crystal; symmetry; system; functional; remark; result; expt.
chrysene (C18H12); -; -; HSE06+D3; -; theoretical energy band gap 3.22 eV; optical gap = 3.3 eV (20 K, transmission EELS)
orthorhombic CuIrNiAl; Pmmm, orthorhombic; -; r²SCAN; -; "transverse sound velocity vt of the polycrystalline aggregate 2.768 km s⁻¹; Debye temperature from elastic wave velocities 399.5 K"; -
Na3LaAs2; P-3m1; -; GW (G0W0 from HSE06); -; theoretical direct band gap 2.262 eV; -
RePd5; Cmmm; -; HSE; -; theoretical energy band gap 0.00 eV; -
KP3O8; C2/m; -; AM05; -; volume 12.7 Å3/atom; -
orthorhombic In2S2Te; Immm, orthorhombic; -; PET-OMat-S (machine-learned potential); -; enthalpy of formation -0.37 eV per atom; -
triclinic Ti2Co3NiSiGe3; P1, triclinic; -1% [100] uniaxial strain; HSE; -; volume 13.2 Å3/atom; -
cubic MnPd2In; Fm-3m, cubic; (001) biaxial strain, ε∥ = +3%, ε⊥ = 0; GGA-PBEsol; -; theoretical energy band gap 0.00 eV; -
Fe4Ir2GaSn; P-4m2; -; optB86b-vdW; -; "DOS near EF (about ±0.2 eV) 0.606 states/eV per atom; spin polarization P close to the Fermi level -34.00 %; largest single-site spin moment (m_max) 2.846 μ_B"; -
tetragonal La2Fe2O3S2; I4/mmm, tetragonal; -; r²SCAN; doubtful: two programs disagree under PBEsol; net magnetic moment μ 0.89 μ_B/atom; -
cubic CaCo7O12; Im-3, cubic; -; HSE; not the ground state; largest single-site spin moment (m_max) 1.876 μ_B; -
orthorhombic Pd4Cu5; Immm, orthorhombic; -; GGA-PBEsol; -; "DOS near EF (about ±0.2 eV) 0.512 states/eV per atom; G_VRH 58.35 GPa; Young's modulus (Voigt–Reuss–Hill average) 158.3 GPa; VRH Poisson's ratio 0.356; polycrystalline longitudinal sound velocity 4.952 km s⁻¹; transverse sound velocity vt of the polycrystalline aggregate 2.339 km s⁻¹"; -
MgAl2O4 spinel; Fd-3m; -; HSE06+BSE; -; refractive index at 589 nm including excitonic effects 1.809; refractive index = 1.72 (cubic spinel, ceramic)
orthorhombic Cr2Fe; Cmcm, orthorhombic; -; MEAM (force field); -; Debye temperature from elastic wave velocities 520.3 K; -
triclinic CuV2O6; P-1, triclinic; (001) biaxial strain, ε∥ = -2.4%, ε⊥ = 0; PET-OMat-S (machine-learned potential); -; "strain-induced change in total energy 6.216 meV per atom; ⟨σ∥⟩ (tension positive) -3.141 GPa"; -
MgMnSn; P4/nmm; spins alternating (001) planes; r²SCAN; -; net magnetic moment μ 0.00 μ_B/atom; -